DFT results

formula  symmetry  case  method  remark  result  experiment
NbMoSi4P8  #6  -  r2SCAN+D4  -  bulk modulus 53 GPa  -
NiFe2PdO6  #146  -  r2SCAN+U  -  calculated band gap Eg 1.12 eV  -
CdAlGe3Si3AsS  #8  (100) surface  DFT-r2SCAN  -  E_surf 0.57 J/m^2  -
ordered In0.5Al0.5Sb  #122  -  r2SCAN with the gap of HSE06, with independent particles  -  optical constant k of the film at 365 nm 1.75; thin-film refractive index (n) at λ = 365 nm 4.07  -
TlCuCdTe2  Pnma  -  DFT-r2SCAN  -  formation energy -0.31 eV/atom  -
Sn23O44  #10  -  G0W0 with the Wannier-Mott model (from r2SCAN)  with the binding by the Wannier-Mott model  energy of the lowest-lying direct excitonic state at the G₀W₀+BSE level 3.06 eV  -
W7MoTe16  Pm  -  Boltzmann equation in r2SCAN+rVV10  without scattering by electrons; metallic, and in good metals electrons carry most of the heat; the lattice part leaves out scattering by electrons, so may be too high  κL,max/κL,min at 300 K (r2SCAN, BTE) 12.67; smallest principal value of the lattice thermal conductivity tensor at 300 K from the Boltzmann transport equation with r²SCAN 1.06 W m⁻¹ K⁻¹; directionally averaged lattice thermal conductivity κL at 300 K from the r2SCAN phonon BTE 8.39 W m⁻¹ K⁻¹  -
NaAsN2  I-42d  -  r2SCAN+rVV10  -  mean atomic volume 12.4 Å³/atom  -
Cs2Cu2In2Te5  I-4  (001) surface  r2SCAN+rVV10  -  E_surf 0.29 J/m^2  -
K2BeSe2  #72  -  r2SCAN+rVV10  -  density 3.11 g/cm³; energy relative to the most stable decomposition products -49 meV atom⁻¹; E_coh 3.47 eV/atom  -
Pb4Bi3  P63/m  (10-11) surface  r2SCAN+rVV10  -  vacuum work function 3.91 eV  -
ordered Mg0.5Zn0.5O  #115  temperature: 300  DFT-HSE06  -  lattice contribution to the thermal conductivity at 300 K, maximum over all directions (Boltzmann transport, HSE06) 48.53 W m⁻¹ K⁻¹; direction-averaged LTC in the isotopically pure limit at 300 K (phonon BTE at the HSE06 level) 47.93 W m⁻¹ K⁻¹; fraction of the scattering of heat-carrying phonons arising from four-phonon (4ph) processes in an HSE06 Boltzmann transport calculation at 300 K 5.0 %; HSE06 BTE mean free path Λ50 at 50% thermal conductivity accumulation at 300 K 90.7 nm; phonon thermal conductivity along a at 300 K from the BTE with HSE06 force constants 48.53 W m⁻¹ K⁻¹; κ_lat along the b axis at 300 K from the phonon Boltzmann equation in HSE06 48.53 W m⁻¹ K⁻¹  -
Sc4Rh3Ir  P4/mmm  (100) surface  DFT-r2SCAN  -  E_surf 1.88 J/m^2  -
Ta3B  #167  -  DFT-r2SCAN  -  mean atomic volume 15.8 Å³/atom  -
RhH3  R-3c  -  DFT-r2SCAN  -  modulus of rigidity 45 GPa; Young's modulus 114 GPa  -
Sr2PbSbO6  #14  start: r²SCAN  G0W0 from r2SCAN  -  G0W0 quasiparticle weight at the Fermi level (r2SCAN starting point) 0.58; G0W0 band narrowing at the Fermi level (r2SCAN starting point) -11 %; occupied quasiparticle bandwidth from one-shot GW on r2SCAN 1.16 eV  -
In2AlAsP3H3  Cmc21  -  HSEsol  -  εs 9.0  -
olivine-type Li2ZnBr4  -  -  r2SCAN+rVV10  -  bulk modulus 15 GPa  -
Ti2BS  #194  spin-orbit: if heavy  DFT-r2SCAN  -  phonon-limited resistivity at 300 K along the most conductive direction (r2SCAN, with any spin-orbit correction) 19.03 μΩ·cm; resistivity along the most resistive direction divided by that along the least resistive (r²SCAN, any spin-orbit correction included) 4.15; Ziman resistivity ρe-ph at T = 77 K 1.60 μΩ·cm; d ln ρe-ph/dT at T = 300 K (r2SCAN, SOC-corrected where applicable) 0.452 % per K; Drude relaxation time at 300 K (r2SCAN, with any spin-orbit correction) 12.3 fs; Drude plasma energy at the r2SCAN level, with any correction for the spin-orbit interaction 3.96 eV  -
La4LuSc2AlO12  #2  -  DFT-r2SCAN  -  magnetization M 0.00 μB per atom  -
YCo4Sn3Sb9  #146  temperature: 300, bands: hse06, carriers: electrons, doping: 19  r2SCAN's bands fitted to HSE06's (with spin-orbit coupling)  -  electronic band gap used (HSE06 hybrid functional, spin-orbit effects included) 0.22 eV  -
Rh6Sn5Bi  #143  -  DFT-r2SCAN  -  modulus of rigidity 52 GPa; Young's modulus 140 GPa  -
DyTaN2  #194  temperature: 300  Boltzmann equation in PET-OMat, on a structure that the potential relaxed and DFT didn't  without scattering by electrons; metallic, and in good metals electrons carry most of the heat; the lattice part leaves out scattering by electrons, so may be too high  MLIP-BTE ⟨κ_lat⟩ at 300 K 57.20 W m⁻¹ K⁻¹; maximum directional lattice thermal conductivity κ_lat at T = 300 K (BTE with MLIP force constants) 72.71 W m⁻¹ K⁻¹; phonon thermal conductivity κph in the direction where it is lowest, from the Boltzmann equation with an ML potential at 300 K 26.16 W m⁻¹ K⁻¹; anisotropy factor κ_lat(max)/κ_lat(min) at T = 300 K from the BTE with MLIP force constants 2.78; average isotopically pure lattice thermal conductivity at 300 K (BTE, machine-learning potential) 60.77 W m⁻¹ K⁻¹; BTE-calculated a-axis lattice thermal conductivity κL at T = 300 K using a machine learning potential (MLP) 72.71 W m⁻¹ K⁻¹  -
W2SiS6  #164  -  optB86b-vdW  -  mean atomic volume 18.1 Å³/atom  -
YPdGa6  #123  -  DFT-r2SCAN  -  magnetization M 0.00 μB per atom  -
RbK3Hg4Sb4Te10Se2  #6  -  DFT-r2SCAN  -  bulk modulus 12 GPa  -
HgZn3Te4  Pmn21  (210) surface  r2SCAN+rVV10  -  E_surf 0.34 J/m^2  -
ScO  #187  -  DFT-r2SCAN  -  largest atomic magnetic moment 0.39 Bohr magnetons; magnetization 0.00 T; energy by which FM order is favored over the best competing order -31.2 meV per magnetic atom  -
V2SiO5  Fddd  temperature: 600  Boltzmann equation in r2SCAN+U  -  average frequency-normalised phonon broadening at 600 K from r2SCAN+U Boltzmann transport calculations 3.16 %; wave-like tunneling fraction of the lattice thermal conductivity at 600 K from the Boltzmann transport equation with r2SCAN+U 17.72 %  -
Tl3AlF6  #148  -  DFT-r2SCAN  -  magnetization M 0.00 μB per atom  -
delafossite CuGaO2  R-3m  -  r2SCAN, at 300 K with vibrations  -  equilibrium volume at 300 K (r2SCAN + phonons) 11.00 Å³/atom  volume = 11.32 Å³/atom (diffraction)
Tl2NbS2  P63/mmc  -  DFT-r2SCAN  -  width of the transparency window above the lowest plasmon 0.00 eV; energy width of the hyperbolic regime 0.37 eV; metric chroma (C*) 8; L* colour parameter 67; CIE a* 7; b* color value (+ yellow, − blue) -4  -